compound; symmetry; system; observed; method; volume [Å³ per atom]
BiGaH2HfTi5; P4/mmm, No. 123; -; -; DFT-PBEsol; 14.2
YMgNi2; Fm-3m; -; -; DFT (r2SCAN); 16.6
At6LuNa3; C2/m, No. 12; -; -; DFT (r2SCAN); 41.8
I2MgN2Zn3; Pbca, No. 61; -; -; r²SCAN+rVV10; 20.3
LiCuBeSiS4; I-4; -; -; hybrid DFT (HSE06); 17.2
AgCdLiSe4Sn; I-4, No. 82; -; -; DFT (r2SCAN); 27.1
orthorhombic O6Ta2Zn; -; -; volume 11.32 Å³/atom (diffraction); r²SCANh; 11.2
Nb3O6V2; R3, No. 146; -; -; r²SCAN+U; 11.7
KTaO3; Pm-3m; -; volume 12.69 Å³/atom (298 K, diffraction); DFT (r2SCAN); 12.7
Cu15O8; R-3m, No. 166; -; -; DFT (r2SCAN); 12.7
SrAg4Sb2; R-3m; -; volume 23.19 Å³/atom (295 K, diffraction); r²SCAN+rVV10; 23.0
K2O13SeV4; P1, No. 1; -; -; DFT (r2SCAN); 16.6
AlHfPt2; P63/mmc, No. 194; -; -; DFT (r2SCAN); 16.9
SrCuBSe3; P21; -; -; hybrid DFT (HSE06); 24.5
MgTi4C4O; I4/mmm; -; -; DFT (r2SCAN); 10.1
La7Ni4S8Se8Sr; Cm, No. 8; -; -; DFT-PBEsol; 21.4
stolzite (O4PbW); -; -; volume 14.87 Å³/atom (1 K, diffraction); DFT (r2SCAN); 15.1
C3Hf2Zr6; R-3m, No. 166; -; -; DFT (r2SCAN); 17.9
Ba3Bi2O; Cmcm; -; -; r²SCAN+rVV10; 35.1
CoGeO6Tb2; P21/c, No. 14; -; -; r²SCAN+rVV10; 11.0
Au3Cu3Ta2Te8; R3m, No. 160; -; -; DFT (r2SCAN); 28.7
N6NbZr5; P-3m1, No. 164; no spin; -; DFT (r2SCAN); 11.8
NbF3; Pm-3m; -; -; DFT (r2SCAN); 17.7
alpha-Br2Sr; -; -; volume 32.08 Å³/atom (diffraction); DFT (r2SCAN); 32.6
CaSnTe2; P4/nmm, No. 129; -; -; r²SCAN+rVV10; 32.0
Mg2N3Zr2; R-3m, No. 166; -; -; r²SCAN+rVV10; 13.2
ZnMo3Te4; P-1; -; -; r²SCANh; 24.9
Ba9O8; I4/mmm, No. 139; -; -; r²SCAN+rVV10; 22.4
Br4CsSc; Pnma, No. 62; -; -; hybrid DFT (HSE06); 44.2
Ac3C4; Cmmm, No. 65; -; -; DFT (r2SCAN); 20.3
CsCuGd2S4; Cmcm, No. 63; -; -; r²SCAN+rVV10; 24.4
DyMnB4; Pbam; -; -; DFT (r2SCAN); 9.7